Simulation summary

According to DFT (PBEsol), δ3-molybdenum mononitride ((0001)-plane biaxial strain: +2.4%) has a density of electronic states g(E) within roughly 0.4 eV on either side of the Fermi level of 0.398 states/eV per atom.

At the rev-vdW-DF2 level, ordered MoS1.25Se0.25Te0.5 (#156) (under 1 GPa pressure) (remark: doubtful) shows a density of electronic states g(E) within roughly 0.4 eV on either side of the Fermi level of 0.115 states/eV per atom.

According to DFT-LDA, ordered PtS0.2SeTe0.8 (#156) has a density of electronic states g(E) within roughly 0.4 eV on either side of the Fermi level of 0.328 states/eV per atom.

According to PBE+D3, Ca2InGe (calcium indium germanide) (#69) (at the lattice parameters of Ca2CdGe) has a density of electronic states g(E) within roughly 0.4 eV on either side of the Fermi level of 0.450 states/eV per atom.

According to optB88-vdW, ordered SnSe1.25Te0.75 (#8) has a density of electronic states g(E) within roughly 0.4 eV on either side of the Fermi level of 0.346 states/eV per atom.

Measurements on CoFe0.5Al0.5 (Pm-3m) find an ordered moment of 2.68 μB (film, 10 nm, for Fe, 300 K, XMCD sum rules). At the DFT (PBEsol) level, Co2FeAl intermetallic (#63) shows a density of electronic states g(E) within roughly 0.4 eV on either side of the Fermi level of 0.495 states/eV per atom, a spin polarisation in the vicinity of the Fermi level of -4.58 % and a largest local magnetic moment (spin contribution) of 2.723 μB.

At the DFT (PBEsol) level, L10 FePd (P4/mmm) (no spin) shows a density of electronic states g(E) within roughly 0.4 eV on either side of the Fermi level of 2.188 states/eV per atom.

According to r2SCAN meta-GGA, LuLaRu6Si4 (lutetium lanthanum ruthenium silicide) (#191) (under 4.5 GPa pressure) has a density of electronic states g(E) within roughly 0.4 eV on either side of the Fermi level of 0.745 states/eV per atom.

According to r2SCAN meta-GGA, Ru2Si (Pnma) (+2% biaxial strain in the (100) plane, other dimensions held) has a density of electronic states g(E) within roughly 0.4 eV on either side of the Fermi level of 0.783 states/eV per atom, a ΔE vs. the undeformed cell of 20.98 meV per atom and a mean in-plane stress σ_∥ (positive = tensile) of 12.17 GPa.

At the TPSS level, ordered Nb0.5Ta0.5MoS4 (#187) (under 4 GPa pressure) (remark: doubtful) shows a density of electronic states g(E) within roughly 0.4 eV on either side of the Fermi level of 0.343 states/eV per atom.

At the DFT-LDA level, ordered PtS0.5Se1.5 (#6) (remark: doubtful) shows a density of electronic states g(E) within roughly 0.4 eV on either side of the Fermi level of 0.234 states/eV per atom.

At the optB88-vdW level, WMo2ReS8 (tungsten molybdenum rhenium sulfide) (#156) ((0001)-plane biaxial strain: -2%) shows a density of electronic states g(E) within roughly 0.4 eV on either side of the Fermi level of 0.232 states/eV per atom and a largest local magnetic moment (spin contribution) of 0.000 μB.

At the PBE+rVV10L level, Cd3S2Se (#10) shows a density of electronic states g(E) within roughly 0.4 eV on either side of the Fermi level of 0.094 states/eV per atom.

At the DFT (PBEsol) level, SnCdO2 (P4mm) (at 3 GPa) (remark: doubtful: the average over energy may be far from the value at the Fermi level itself, and can even change the other way) shows a density of electronic states g(E) within roughly 0.4 eV on either side of the Fermi level of 0.309 states/eV per atom.

According to DFT (PBEsol), Nb2Ti3W3N8 (niobium titanium tungsten nitride) (#156) ((0001)-plane biaxial strain: +1%) has a density of electronic states g(E) within roughly 0.4 eV on either side of the Fermi level of 0.347 states/eV per atom, a ΔE vs. the undeformed cell of 4.463 meV per atom and a mean in-plane stress σ_∥ (positive = tensile) of 7.295 GPa.

According to DFT (PBEsol), Ta2NbN3 (tantalum niobium nitride) (#189) has a density of electronic states g(E) within roughly 0.4 eV on either side of the Fermi level of 0.081 states/eV per atom.

According to DFT (PBE), Ti5S8 (titanium sulfide) (#12) ((001)-plane biaxial strain: +2.4%) has a density of electronic states g(E) within roughly 0.4 eV on either side of the Fermi level of 0.630 states/eV per atom, a ΔE vs. the undeformed cell of 9.693 meV per atom and a mean in-plane stress σ_∥ (positive = tensile) of 3.195 GPa.

According to DFT (PBE), PtCu5Sn6 intermetallic (#12) ((001)-plane biaxial strain: +2%) has a density of electronic states g(E) within roughly 0.4 eV on either side of the Fermi level of 0.340 states/eV per atom.

At the DFT (PBE) level, WMo6C7 (tungsten molybdenum carbide) (#8) ((100)-plane biaxial strain: -2%) shows a density of electronic states g(E) within roughly 0.4 eV on either side of the Fermi level of 0.212 states/eV per atom and a mean in-plane stress σ_∥ (positive = tensile) of -16.68 GPa.

At the DFT (PBEsol) level, Ti3V3Al2C4 (titanium vanadium aluminum carbide) (#164) shows a density of electronic states g(E) within roughly 0.4 eV on either side of the Fermi level of 0.391 states/eV per atom.

At the DFT (PBEsol) level, Hf2NbTi3C6 (hafnium niobium titanium carbide) (#12) ((001)-plane biaxial strain: -2.4%) shows a density of electronic states g(E) within roughly 0.4 eV on either side of the Fermi level of 0.212 states/eV per atom.

According to revPBE, V2Sn2S7Se (Cm) (spins ferromagnetic) has a density of electronic states g(E) within roughly 0.4 eV on either side of the Fermi level of 0.477 states/eV per atom, a spin polarisation in the vicinity of the Fermi level of 49.51 % and a largest local magnetic moment (spin contribution) of 1.004 μB.

At the DFT (PBE) level, LiCuMn4S8 (F-43m) (on the lattice of LiCuTi4S8) (remark: doubtful) shows a density of electronic states g(E) within roughly 0.4 eV on either side of the Fermi level of 0.562 states/eV per atom and a spin polarisation in the vicinity of the Fermi level of -9.19 %.

At the TPSS level, Ti2CN (#47) (P4/mmm ordered phase) shows a density of electronic states g(E) within roughly 0.4 eV on either side of the Fermi level of 0.302 states/eV per atom.

At the AM05 level, VNbO4 (vanadium niobium oxide) (#4) (spin polarization neglected) shows a density of electronic states g(E) within roughly 0.4 eV on either side of the Fermi level of 0.701 states/eV per atom.

At the AM05 level, Zr10AlIn6Sn intermetallic (#162) shows a density of electronic states g(E) within roughly 0.4 eV on either side of the Fermi level of 0.984 states/eV per atom.

According to r2SCAN meta-GGA, Ni7Al2Sn2 intermetallic (#187) has a density of electronic states g(E) within roughly 0.4 eV on either side of the Fermi level of 0.525 states/eV per atom.

At the rSCAN level, TaNb5AsP5 (#8) shows a density of electronic states g(E) within roughly 0.4 eV on either side of the Fermi level of 0.225 states/eV per atom.

According to DFT (PBEsol), Pd2Ag7Cu3Sn4 intermetallic (#6) (-1.2% axial strain in the [001] direction) has a density of electronic states g(E) within roughly 0.4 eV on either side of the Fermi level of 0.312 states/eV per atom and an applied uniaxial stress (σ > 0 for tension) of -1.022 GPa.

At the r2SCAN meta-GGA level, HfW3Ge2Si6 (Cm) shows a density of electronic states g(E) within roughly 0.4 eV on either side of the Fermi level of 0.230 states/eV per atom.

According to GFN1-xTB (tight binding), TaW3S8 (tantalum tungsten sulfide) (#25) has a density of electronic states g(E) within roughly 0.4 eV on either side of the Fermi level of 0.348 states/eV per atom, a G_VRH of 33.03 GPa, a Young's modulus E in the Hill approximation of 84.43 GPa and a ν_H of 0.278.

At the DFT (PBEsol) level, Ti3MoAl8 intermetallic (#44) ((001)-plane biaxial strain: -1.5%) shows a density of electronic states g(E) within roughly 0.4 eV on either side of the Fermi level of 0.543 states/eV per atom, a ΔE vs. the undeformed cell of 5.292 meV per atom and a mean in-plane stress σ_∥ (positive = tensile) of -3.678 GPa.